AgScSiSe4 in I-4 | PET-MAD-S 1.6 (machine-learned potential) | volume: 26 Å³ per atom
B7NSb6 in R3 | PET-OMat-S+D3(BJ) (machine-learned potential) | volume: 16 Å³ per atom
C3 F1 N1 in P21/m, #11 | rVV10 (remark: doubtful: two programs disagree under rVV10) | volume: 15 Å³ per atom
Al1 As1 Bi1 Ga1 in P3m1, #156 | PET-OMAD-S (machine-learned potential) | volume: 27 Å³ per atom
Lu1 Na1 Te2 in R-3m, #166 | PBEsol | volume: 30 Å³ per atom
Cu1 Fe1 Pd2 in P4/mmm, #123, -0.75% [001] uniaxial strain | optPBE-vdW | volume: 14 Å³ per atom
Ta3AlC2 in P63/mmc, at 4 GPa | TM | volume: 13 Å³ per atom [measured: Ta3AlC2 (P63/mmc) at ambient pressure: volume 13.32 Å³/atom (293 K, diffraction)]
Mo1 O2 V1 in R-3m, #166 | SevenNet-l3i5 (machine-learned potential) | volume: 11 Å³ per atom
InGa4As2Sb3 in Imm2 | HISS | volume: 27 Å³ per atom
In2CF2 in P-3m1 | r2SCAN | volume: 13 Å³ per atom
InYTe2 in Cm | HSE06 | volume: 35 Å³ per atom
B1 Ga4 P4 Sb1 in R3m, #160 | LDA | volume: 19 Å³ per atom
MgO2 in Pa-3, -4.5% biaxial strain in the (001) plane | PBEsol+D3 | volume: 9 Å³ per atom
O6 Pb1 S1 Sr1 in P312, #149 | MACE-MPA-0+D3(BJ) (machine-learned potential) | volume: 14 Å³ per atom
Pb5 Si7 in P3m1, #156 | PET-OMAD-S (machine-learned potential) (remark: doubtful: it relaxed to a cell whose proportions differ from the given one's by over 8%) | volume: 27 Å³ per atom
LaLuS3 in Pnma | r2SCAN | volume: 24 Å³ per atom
Cd1 Mg1 S3 Zn1 in Cm, #8 | PBEsol+U | volume: 22 Å³ per atom
Al1 As4 Ga1 In4 P2 in Cm, #8 | HSE06 | volume: 26 Å³ per atom
Hg1 O2 Rb2 in I4/mmm, #139, -2% isotropic strain within the (110) plane | PBEsol | volume: 23 Å³ per atom [measured: unstrained Hg1 O2 Rb2 (I4/mmm): volume 24.39 Å³/atom (diffraction)]
Al3 As1 In1 N3 in P3m1, #156 | PET-OMAD-S (machine-learned potential) | volume: 14 Å³ per atom
C3 Cd1 N6 Zn2 in C2/m, #12 | MS-B86bl | volume: 12 Å³ per atom
Al3 Hf2 Mn1 Ti1 in P6mm, #183, +2% [11-20] uniaxial strain | r2SCAN+rVV10 (remark: doubtful) | volume: 17 Å³ per atom
C1 Ta1 V1 in P21/m, #11 | vdW-DF2 | volume: 13 Å³ per atom
scandium monoselenide (ScSe) in P-6m2, #187 | PBEsol | volume: 20 Å³ per atom [measured: ScSe (Fm-3m): volume 20.09 Å³/atom (diffraction)]